Within PBE, Pd3Pt3GeSi2 [P-6] is found to have a DOS near E<sub>F</sub> (about ±0.2 eV) of 0.205 states/eV per atom.
Experimentally, VN (Fm-3m) has a shear modulus of 142 GPa (NaCl type) and a Young's modulus of 357 GPa (NaCl type). Experimentally, VN (Fm-3m) has a C11 of 533 GPa (film, line-focus acoustic microscopy). Experimentally, VN (cubic, Fm-3m) has a C12 of 142 GPa (epitaxial single-crystal film on MgO(001), 2.6 um thick, SAW velocity directional variation) and a C44 of 132 GPa (epitaxial single-crystal film on MgO(001), 2.6 um thick, SAW velocity directional variation). Within PBE, rock-salt VN is found to have a DOS near E<sub>F</sub> (about ±0.2 eV) of 0.875 states/eV per atom, a Hill shear modulus of 158.7 GPa, a polycrystalline Young's modulus (Hill) of 407.8 GPa, a second-order elastic constant C<sub>11</sub> of 614.8 GPa, a second-order elastic constant C<sub>12</sub> of 166.0 GPa and a second-order elastic constant C<sub>44</sub> of 125.5 GPa.
Within PBE, Mn<sub>3</sub>Ir [No. 194] (+3.6% shear strain between [1-100] and [0001]) is found to have a DOS near E<sub>F</sub> (about ±0.2 eV) of 1.117 states/eV per atom, a strain energy of 7.713 meV/atom and a stress in shear of 5.877 GPa.
Sb2RuAlO6 [C2/m] was studied in PBEsol, where its DOS near E<sub>F</sub> (about ±0.2 eV) equals 0.344 states/eV per atom, its spin polarisation in the vicinity of the Fermi level equals -21.04 % and its maximum site-projected spin moment equals 0.456 μB.
Ti<sub>3</sub>TaSi<sub>4</sub> [No. 47] (-3.6% uniaxial strain along [001]) was studied in optB88-vdW, where its DOS near E<sub>F</sub> (about ±0.2 eV) equals 0.582 states/eV per atom.
Within LDA, VSn<sub>2</sub>Se<sub>6</sub> [No. 164] is found to have a DOS near E<sub>F</sub> (about ±0.2 eV) of 0.411 states/eV per atom, a spin polarisation in the vicinity of the Fermi level of 65.84 % and a maximum site-projected spin moment of 1.266 μB.
Within LDA, MoNbAg₂Al₄ [#25] is found to have a DOS near E<sub>F</sub> (about ±0.2 eV) of 0.605 states/eV per atom.
Within r²SCAN, SnBi2P2I2 [R3m] is found to have a DOS near E<sub>F</sub> (about ±0.2 eV) of 0.555 states/eV per atom.
PdCo2Si6 [Immm] was studied in PBE, where its DOS near E<sub>F</sub> (about ±0.2 eV) equals 0.289 states/eV per atom.
Within PBEsol, Y<sub>2</sub>GaP<sub>3</sub> [No. 187] (on the lattice of Sc2GaP3) is found to have a DOS near E<sub>F</sub> (about ±0.2 eV) of 0.475 states/eV per atom.
Within rSCAN, LiLaBi<sub>2</sub> [No. 129] (remark: doubtful) is found to have a DOS near E<sub>F</sub> (about ±0.2 eV) of 0.215 states/eV per atom.
Within r²SCAN, B2 CoAl [Pm-3m] is found to have a DOS near E<sub>F</sub> (about ±0.2 eV) of 0.344 states/eV per atom.
Ti<sub>2</sub>TaNi<sub>3</sub>Ge<sub>3</sub> [No. 38] (on the lattice of Ti2TaPd3Ge3) was studied in PBE, where its DOS near E<sub>F</sub> (about ±0.2 eV) equals 0.640 states/eV per atom.
Pb<sub>5</sub>C<sub>3</sub>Ge<sub>2</sub> [No. 44] was studied in r²SCAN, where its DOS near E<sub>F</sub> (about ±0.2 eV) equals 0.116 states/eV per atom.
A sheet of PbSnGeSe4 was studied in MS2, where its DOS near E<sub>F</sub> (about ±0.2 eV) equals 0.371 states/eV per atom.
Within PBE, AuPd<sub>4</sub> [No. 166] is found to have a DOS near E<sub>F</sub> (about ±0.2 eV) of 1.762 states/eV per atom.
CoPtNi2 [Pmm2] was studied in PBE, where its DOS near E<sub>F</sub> (about ±0.2 eV) equals 1.384 states/eV per atom, its Fermi-surface average of v<sub>F</sub> equals 2.140 10⁵ m/s, its spin polarisation in the vicinity of the Fermi level equals -74.34 % and its maximum site-projected spin moment equals 1.889 μB.
L12 Ni3Ge [Pm-3m] (at 2 GPa) was studied in AM05 (remark: doubtful), where its DOS near E<sub>F</sub> (about ±0.2 eV) equals 0.483 states/eV per atom.
Within PBE+D3(BJ), Cu [No. 225] (at 10 GPa) is found to have a DOS near E<sub>F</sub> (about ±0.2 eV) of 0.285 states/eV per atom and a Fermi-surface average of v<sub>F</sub> of 11.20 10⁵ m/s.
Within r²SCAN, an isolated sheet of NbS<sub>2</sub> is found to have a DOS near E<sub>F</sub> (about ±0.2 eV) of 0.622 states/eV per atom.
ordered Zr<sub>0.5</sub>Ti<sub>0.5</sub>N [No. 123] was studied in PBEsol, where its DOS near E<sub>F</sub> (about ±0.2 eV) equals 0.421 states/eV per atom and its Fermi-surface average of v<sub>F</sub> equals 7.264 10⁵ m/s.
Within PBEsol, NiPd [No. 166] is found to have a DOS near E<sub>F</sub> (about ±0.2 eV) of 1.679 states/eV per atom, a Fermi-surface average of v<sub>F</sub> of 2.806 10⁵ m/s, a spin polarisation in the vicinity of the Fermi level of -78.81 % and a maximum site-projected spin moment of 0.858 μB.
Within PBE+D3(BJ), Cd<sub>2</sub>AsCl [No. 166] is found to have a DOS near E<sub>F</sub> (about ±0.2 eV) of 0.207 states/eV per atom and a Fermi-surface average of v<sub>F</sub> of 5.598 10⁵ m/s.
Within r2SCAN+D3(BJ)-ATM, W3GeSi5 [Fmm2] (+4.5% biaxial strain in the (001) plane, other dimensions held) (remark: doubtful: the average over energy may be far from the value at the Fermi level itself, and can even change the other way) is found to have a DOS near E<sub>F</sub> (about ±0.2 eV) of 0.088 states/eV per atom.